Simulation summary

- α-titanium (P6_3/mmc, #194): DFT (LDA) average volume per atom 16 Å3/atom; vs observed: volume = 17.66 Å³/atom (diffraction)
- BaNi2AsSb (I4mm, #107): DFT (PBE) computed band-gap energy 0.0 eV